First-principles data

crystal, space group, case, experiment, theory, remark, result
Sr₂ZrSnO₆, "Amm2, No. 38", -, -, rigid-ion Morse (force field), doubtful, volume 14.0 Å³ per atom
Hf₂S₃Se, "Cm, No. 8", -, -, vdW-DF-cx, -, volume 22.0 Å³ per atom
Cr₃Mn₃Bi₂, "P-6m2, No. 187", -, -, GGA-PBE, doubtful, "⟨d_NN⟩ (Mn site, 6-fold coordination) 2.560 Å"
HfSnS₄, "P-4m2, No. 115", -, -, GGA-PBEsol, -, formation enthalpy -0.81 eV atom⁻¹
HfTi₃O₈, "Cmmm, No. 65", -, -, GGA-PBE, -, a-axis lattice constant 6.622 Å; unit-cell edge length b 6.666 Å; length of lattice vector c 6.078 Å; calculated density 5.571 g/cc; nearest-neighbor distance averaged over all atoms 1.976 Å; shortest Hf–X distance (X in the first shell) 2.071 Å
Ga₄AlP₅, "I-4, No. 82", -, -, PET-OMat-S (machine-learned potential), -, volume 20.9 Å³ per atom
rock-salt TaC, Fm-3m, -1% uniaxial strain along [111], -, PET-MAD-S 1.6 (machine-learned potential), -, "strain energy 0.827 meV/atom; uniaxial stress (+ tensile, − compressive) -2.336 GPa"
MgInSe2I, P2/m, -, -, GGA-PBEsol, -, harmonic average of the effective mass of holes over crystal directions 0.435 mₑ
TiSnS3Se, P3m1, -, -, DFT-LDA, -, bulk modulus B_0 43 GPa
LuAlHfO₅, "Amm2, No. 38", at 6 GPa, -, GGA-PBEsol, -, calculated energy band gap 3.48 eV
MgO, -, -, band gap = 7.8 eV, r²SCAN, -, calculated lowest direct bandgap 5.729 eV
Cd₂Ge₂N₃I₃, "R3, No. 146", -, -, GGA-PBEsol, -, calculated energy band gap 0.00 eV
Ni₂Pt₂GeSi₃, "Pm, No. 6", on the lattice of Ir2Pt2GeSi3, -, WC, -, "near-Fermi-level density of states (DOS, window half-width ≈ 0.2 eV) 0.312 states/eV per atom"
HfTi3Si4, Pm, Pm order with 30% unlike pairs, -, r2SCAN+rVV10, doubtful: it includes the strain energy of another functional's geometry, formation enthalpy -0.82 eV atom⁻¹
MnO₂, "P4₂nm, No. 102", "+3% biaxial strain in the (001) plane, other dimensions held", -, r²SCAN, -, magnetic moment 0.00 μB/atom
Cd2I3Cl, R-3m, +0.8% biaxial strain in the (0001) plane, -, PBE+D3(BJ), -, volume 33.9 Å³ per atom